With GGA-PBEsol, we obtain for antiperovskite Sr3SnO [Pm-3m] a unit-cell edge length a of 5.092 Å. In experiments on it, a = 5.12 Å (perovskite type, X-ray diffraction). With DFT-LDA, we obtain for an Ag_{Zn} center in cubic zinc(II) sulfide (6.25% Ag) a unit-cell edge length a of 5.298 Å, an average bond length at the dopant site (4 nearest neighbors) of 2.411 Å and a lattice volume change on a per-atom basis of 0.778 %. With GGA-PBEsol, we obtain for an Y_{Sr} center in B4C4SrZr [P4/m] (1 in 4) a unit-cell edge length a of 5.336 Å, a c of 3.457 Å, an average bond length at the dopant site (16 nearest neighbors) of 2.648 Å and a lattice volume change on a per-atom basis of -1.498 %. With GGA-PBEsol, we obtain for cobalt monoboride (CoB) [Pnma] a unit-cell edge length a of 5.078 Å, a b-axis length of 3.051 Å, a c of 3.882 Å, a mass per unit volume of 7.702 g/cm3, an average nearest-neighbor distance of 1.952 Å and a minimum atomic pair distance r_min of 1.843 Å. As measured, it has a = 5.247, b = 3.045, c = 3.954 Å (Guinier powder XRD, on the paper's own axes) and a density of 7.25 g/cm³ (291 K). With GGA-PBE, we obtain for BaMg2Bi2 [P-3m1] (under +1.5% of biaxial strain in the (0001) plane) a unit-cell edge length a of 4.993 Å and a c of 8.257 Å. In experiments on unstrained BaMg2Bi2 (Al2CaSi2 type, P-3m1), a = 4.86, c = 8.22 Å (X-ray diffraction). With PBE+D3(BJ), we obtain for α-bismuth triselenide a unit-cell edge length a of 4.141 Å, a c of 28.38 Å, a mass per unit volume of 7.742 g/cm3, an average nearest-neighbor distance of 2.903 Å and a mean interlayer distance of 9.459 Å. When Bi2Se3 (R-3m) is measured, a = 4.14 Å and the density is 7.68 g/cm³ (paraguanajuatite, single crystal). Calculations on a Hf_{Ti} center in Ge2O6SnTi [R3m] (1 in 4) with GGA-PBE yield a unit-cell edge length a of 5.689 Å, a c of 14.56 Å, an average bond length at the dopant site (6 nearest neighbors) of 2.092 Å and a lattice volume change on a per-atom basis of 1.862 %. Calculations on C substituting for N (site 2 of 6) in GaAl2N3 [P3m1] (16.7% C) with GGA-PBEsol yield a unit-cell edge length a of 3.137 Å, a c of 15.60 Å, an average bond length at the dopant site (4 nearest neighbors) of 2.007 Å and a lattice volume change on a per-atom basis of 2.840 %. Calculations on LaPtIn [P-62m] with r²SCAN yield a unit-cell edge length a of 7.720 Å and a c of 4.184 Å. When LaPtIn (P-62m) is measured, a = 7.699, c = 4.133 Å (hexagonal ZrNiAl-type, 300 K, powder XRD). Calculations on a Mn_{Fe} center in FeLaSi [P4/nmm] (1 in 8) with GGA-PBEsol yield a unit-cell edge length a of 4.046 Å, a c of 7.061 Å, an average bond length at the dopant site (4 nearest neighbors) of 2.354 Å and a lattice volume change on a per-atom basis of 0.414 %. Calculations on Si5Ge3Sn2 [R3m] with GGA-PBE yield a unit-cell edge length a of 4.091 Å and a c of 50.22 Å. Calculations on a C_{N} center (site 2 of 3) in Hf5N6Ti [P-3m1] (4.17% C) with GGA-PBE yield a unit-cell edge length a of 3.188 Å, a c of 15.52 Å, an average bond length at the dopant site (6 nearest neighbors) of 2.193 Å and a lattice volume change on a per-atom basis of 0.307 %.